Calculated properties

PBE predicts that ScAlN<sub>2</sub> (space group P3m1) ((0001)-plane biaxial strain: +3%, cell clamped out of plane) has an avg. NN distance r<sub>NN</sub> of 1.987 Å, a shortest Al–neighbor distance in the first coordination shell of 1.914 Å and a largest Al–ligand distance in the first coordination shell of 2.047 Å.
PBEsol gives Hf<sub>2</sub>TiVN<sub>4</sub> (space group Cmmm) (-1% (001) biaxial strain) a largest Hf–ligand distance in the first coordination shell of 2.175 Å and a strain along the (001) plane normal of 0.715 %.
PBE predicts that W<sub>3</sub>NbO<sub>8</sub> (space group P2/m) has a ΔH<sub>f</sub> of -2.0 eV atom⁻¹.
In the lab, unstrained SrNb2O6 (P21/c) shows a volume of 13.18 Å³/atom (diffraction). PBEsol predicts that SrNb<sub>2</sub>O<sub>6</sub> (space group P4/mmm) (+2.25% (001) biaxial strain) has a mean atomic volume of 14 Å³ per atom.